First-principles data

gadolinium scandate(010) surface [P21/m], 7.7 Å thick by r2SCAN meta-GGA -> electron affinity 1.24 eV
Sr2Pd2Ag(100) surface [P4/mbm], 18.5 Å thick by WC -> density of states within about 0.2 eV of the Fermi level 0.434 states/eV per atom
UAuCu4 [F-43m], neutral Au on the U site, 24-atom supercell by DFT (PBEsol) (remark: not the ground state; doubtful) -> density of states within about 0.4 eV of the Fermi level 1.226 states/eV per atom, net spin moment of the cell 5.585 μB, largest spin moment on one atom 1.614 μB
SrNi3Al2 [P6/mmm], Al-site Ge, 1/12 substitution by HSE06 hybrid DFT -> density of states within about 0.4 eV of the Fermi level 0.327 states/eV per atom
Zr2Ge [P4/nmm] by PET-MAD-S 1.6 (machine-learned potential) -> volume 20.4 Å³/atom
Ca2CuGa3Al4 [P-4m2], neutral Ca vacancy defect, 30-atom supercell, referenced to the pure elements by DFT (PBEsol) -> defect formation energy 2.80 eV
Li3LaAs2 [P-3m1], (10-10) surface, 18.7 Å film by HSE06 hybrid DFT -> calculated smallest direct gap 0.880 eV
SnSiGe2 [Imm2], (110) surface, 11.8 Å film, hydrogen-capped by TASK -> calculated smallest direct gap 1.648 eV
BaRhTeO6(11-20) surface [P312], 7.8 Å thick by DFT (PBEsol) -> work function 5.28 eV
Hf5TaC4N2 [P-3m1], Hf-site Na (site 3 of 3), 1/15 substitution by r2SCAN meta-GGA -> substitution energy 3.39 eV
ThCd2(10-11) surface [P6/mmm], 8.0 Å thick by HSE06 hybrid DFT -> calculated band gap 0.00 eV
WMo4Si3 [I4/mcm], (101) surface, 8.7 Å film by r2SCAN meta-GGA -> mean distance to the nearest neighbour 2.517 Å, distance between the film's outermost nuclei 7.403 Å, shortest distance between two atoms 2.476 Å
MoCoGa [I4mm], neutral Ga vacancy defect, 27-atom supercell by DFT (PBEsol) -> mean outward shift of the defect site's first shell of neighbours -0.031 Å, largest shift of a host atom 0.089 Å
pyrite-type GeN2, Ge-site Mg, x_Mg = 12.5% by LMBJ -> calculated widest gap near the Fermi level 3.239 eV, calculated gap between filled and empty levels 0.000 eV
Zn2HfO4 [Imma], neutral Zn vacancy (4-fold site), 28-atom cell, from the pure elements by DFT (PBEsol) -> defect formation energy 5.55 eV
Co2Al(100) surface [Cmmm], 4.0 Å thick by PBEsol+DMFT -> largest lasting moment of a d shell in the paramagnet 1.344 μB, largest instantaneous moment of a d shell 1.783 μB, mass enhancement of the quasiparticles 2.845
Mg2TaN3(010) surface [C2/m], 13.9 Å thick by r2SCAN+rVV10 (remark: doubtful: it includes the strain energy of another functional's geometry) -> surface energy 3.58 J/m2
bismuth pyrotitanate(110) surface [C2/m], 16.7 Å thick by HSE06 hybrid DFT -> surface energy 0.40 J/m2
RuCoCu2 [P4/mmm], Ru-site Pd, 1/9 substitution by r2SCAN meta-GGA -> density of states within about 0.4 eV of the Fermi level 0.745 states/eV per atom, spin polarisation near the Fermi level -17.07 %, largest spin moment on one atom 2.031 μB
BaPd2SnSb [P21/m] by BEEF-vdW (remark: doubtful) -> density of states within about 0.2 eV of the Fermi level 0.490 states/eV per atom
BiSb2GaTe6 [P1], Te-site As (site 2 of 6), 1/18 substitution by DFT-LDA (remark: doubtful: the cells may differ in a second way, such as a distortion that only some of them made, so their differences needn't come from the stated change) -> density of states within about 0.4 eV of the Fermi level 0.302 states/eV per atom
ordered Cd0.25Zn0.75Se [P-4m2], Se-site S (next to 4 Zn), 1/16 substitution by evGW0@PBEsol -> calculated widest gap near the Fermi level 1.870 eV, calculated gap between filled and empty levels 1.870 eV; vs measured: Cd0.25Zn0.75Se (alloy, F-43m): band gap 2.46 eV (film, 15 K, photoluminescence)
Ca4MgAg [P4/mmm], Ag-site Li, 1/4 substitution by DFT-LDA (remark: doubtful: it includes the strain energy of another functional's geometry) -> substitution energy 0.69 eV
SrIrZn2(10-10) surface [P63/mmc], 7.4 Å thick by MGGAC -> work function 3.45 eV
Pt2PdSi4 [R-3m] by HSE06 hybrid DFT (remark: doubtful: it includes the strain energy of another functional's geometry) -> energy of formation -0.56 eV/atom
L12 TiPt3(311) surface, 7.1 Å thick by HSE06 hybrid DFT -> work function 4.94 eV; vs measured: TiPt3 (Pm-3m): work function 5.02 eV (single crystal, (111) face, ultraviolet photoelectron spectroscopy)
Sc4Hf5ZrCo4 [P1] by r2SCAN+rVV10 (remark: doubtful: it includes the strain energy of another functional's geometry) -> energy of formation -0.16 eV/atom
ZrTiN(010) surface [C2/m], 4.7 Å thick by r2SCAN+rVV10 -> work function 3.33 eV
ordered In0.25Ga0.75Se, 2D slab by r2SCAN+rVV10 (remark: doubtful) -> electron affinity 3.89 eV
Sr3YPt8 [Cm], neutral Sr vacancy defect (next to 12 Pt and 4 Sr), 36-atom supercell by HSE06 hybrid DFT -> density of states within about 0.4 eV of the Fermi level 0.492 states/eV per atom
LiSr4B3N6 [Im-3m], Sr-site La, 1/16 substitution by HSE06 hybrid DFT -> calculated widest gap near the Fermi level 3.136 eV, calculated gap between filled and empty levels 0.000 eV
NbCl2I2 [Immm], neutral I vacancy (site 2 of 2), 40-atom cell, from the pure elements by r2SCAN+D3(BJ) -> defect formation energy 2.22 eV